Calculated properties

We ran PBEsol on cubic BaLaPt4 in F-43m, No. 216 and found that its frequency of the lowest Γ-point optical mode (negative values denote imaginary frequencies) is 73.25 cm^-1. We ran PBEsol on orthorhombic YZnGa in Imm2, No. 44 and found that its average volume per atom is 19 Å³/atom. We ran PBEsol on LiAlSnPbO6 in R3 and found that its CBM effective mass is 0.30 m0. When ScCuPb in P-62m (+1.6% biaxial strain in the (10-10) plane) is calculated with WC, the theoretical energy band gap is 0.0 eV. When tetragonal Zn3Se2Te in I-4m2, No. 119 is calculated with r²SCAN, the ΔE_f is -0.7 eV/atom. When orthorhombic InGaS3 in Cmc21, No. 36 is calculated with v2-sregTM, the theoretical energy band gap is 2.2 eV. Measurements on InGaS3 (P61) find a band gap of 2.73 eV (imaging spectroscopic ellipsometry). When tetragonal CO2 in P42/mnm, No. 136 (0.5 GPa) is calculated with LDA, the average volume per atom is 12 Å³/atom. In experiments on CO2 (Pa-3) at ambient pressure, the volume is 14.82 Å³/atom (150 K, diffraction). When tetragonal Ta8Pt in I4/mmm, No. 139 is calculated with PBEsol, the incompressibility is 222 GPa. We ran r²SCAN on rhombohedral HfTa2SiC3 in R3m, No. 160 and found that its calculated density is 11.85 g/cm^3, its mean nearest-neighbour distance is 2.128 Å, its lattice constant a is 3.102 Å, its lattice parameter c is 30.50 Å and its average nearest-neighbor distance at the 3-coordinate Si site is 1.946 Å. When monoclinic InAl3N4 in Pm, No. 6 (+3% equibiaxial strain in (001)) is calculated with r²SCAN, the theoretical smallest valence-to-conduction band gap at the same k-point is 2.481 eV. When tetragonal MgNbPt2 in P4/mmm, No. 123 is calculated with r²SCAN (remark: doubtful), the Fermi-surface average of v_F is 6.145 10⁵ m/s. When trigonal Zr2MoSiC4 in P3m1, No. 156 is calculated with PBEsol+DMFT, the max. long-lived d moment (PM state) is 0.193 μ_B, the instantaneous d-shell moment (maximum over sites) is 1.748 μ_B and the quasiparticle mass enhancement 1/Z is 1.078. We ran r²SCAN on orthorhombic RuPN in Pmn21, No. 31 (chemically ordered, Pmn21) (remark: doubtful: the gap is so narrow that the bands may be crossed or inverted) and found that its theoretical energy band gap is 0.1 eV. When trigonal RbMgIrCl6 in P312, No. 149 is calculated with HSE06, the reflectivity at 589 nm is 8.550 %, the index of refraction at 589 nm is 1.827, the extinction coefficient k at 589 nm is 0.000, the index of refraction at 193 nm is 2.349 and the extinction coefficient k at 193 nm is 1.017. We ran PBEsol on monoclinic YSc6InN8 in C2/m, No. 12 (+3% biaxial strain parallel to (001), zero out-of-plane strain) and found that its directional harmonic mean hole mass ⟨1/m_h*⟩⁻¹ is 0.388 m0 and its average in-plane normal stress (+ tensile, − compressive) is 12.44 GPa. We ran PBEsol on rhombohedral Ga4Al3P3Sb4 in R3m, No. 160 and found that its ΔE_f is -0.2 eV/atom. We ran HSE06 on HfZrMo4O16 in C2 (+1% biaxial strain in the (001) plane, other dimensions held) and found that its theoretical energy band gap is 4.3 eV. We ran PBEsol on rhombohedral Mg2Zn3SSe4 in R3m, No. 160 (-3% equibiaxial strain in (10-10)) and found that its CBM effective mass is 0.15 m0. We ran r²SCAN+rVV10 on monoclinic InMnI3 in C2/m, No. 12 and found that its magnetization M is 1.0 μB/atom. We ran HSE06 on rhombohedral Pb3Zn4S3Te4 in R3m, No. 160 and found that its theoretical energy band gap is 0.0 eV. We ran r²SCAN on rhombohedral CsBiTe2 in R3m, No. 160 and found that its elastic stiffness c33 is 48.48 GPa, its elastic stiffness c44 is 16.12 GPa, its Poisson's ratio from the Hill-averaged bulk and shear moduli is 0.273, its polycrystalline longitudinal elastic wave velocity v_l is 2.747 km/s, its S-wave velocity of the polycrystalline material is 1.534 km/s and its Debye temperature from elastic constants is 146.8 K. We ran DD-r²SCANH on LuAlH6 in R-3m (at 8 GPa) and found that its theoretical energy band gap is 3.5 eV. When TaRhCo4 in F-43m is calculated with r²SCAN, the magnetization M is 1.2 μB/atom. We ran LDA (VWN) on tetragonal RhPdIn2 in P4/mmm, No. 123 (starting from P4/mmm structure 2) (remark: doubtful: it includes the strain energy of another functional's geometry) and found that its energy relative to the P4/mmm (form 1) phase is -3.75 meV/atom. When tetragonal Zr3C2 in P4/mbm, No. 127 is calculated with LDA, the electronic DOS in a window of about ±0.2 eV centered on the Fermi energy is 0.577 states/eV per atom. We ran GFN1-xTB (tight binding) on rhombohedral SnSi7C3Ge5 in R3m, No. 160 (under +0.75% shear between [1-100] and [11-20]) and found that its electronic DOS in a window of about ±0.4 eV centered on the Fermi energy is 0.110 states/eV per atom. We ran PET-OMAD-S (machine-learned potential) on rhombohedral La5Y3Sb8 in R-3m, No. 166 and found that its Hill-averaged shear modulus G_H is 17.73 GPa, its isotropic Young's modulus in the Voigt–Reuss–Hill (VRH) scheme is 47.94 GPa, its elastic stiffness c11 is 77.67 GPa, its elastic stiffness c12 is 33.98 GPa, its elastic stiffness c13 is 48.88 GPa and its elastic stiffness c33 is 65.67 GPa. When tetragonal Mn2CoZnC in P4/mmm, No. 123 is calculated with vdW-DF-cx, the electronic DOS in a window of about ±0.2 eV centered on the Fermi energy is 0.983 states/eV per atom, the spin polarisation near the Fermi level is -27.43 % and the maximum spin magnetic moment on a single atom is 2.073 μ_B. When rhombohedral CsOsBr6 in R-3m, No. 166 (1 GPa) is calculated with PBEsol, the average volume per atom is 33 Å³/atom. When rhombohedral YIn3B4O12 in R32, No. 155 (16 GPa) is calculated with CHGNet 0.3.0 (machine-learned potential), the average volume per atom is 11 Å³/atom. We ran r²SCAN on tetragonal Ba2Pt2Pd2As3 in I-4m2, No. 119 and found that its incompressibility is 95 GPa. We ran r²SCAN on orthorhombic LaScAl2O6 in Imm2, No. 44 (+1.6% equibiaxial strain in (001)) and found that its CBM effective mass is 1.62 m0.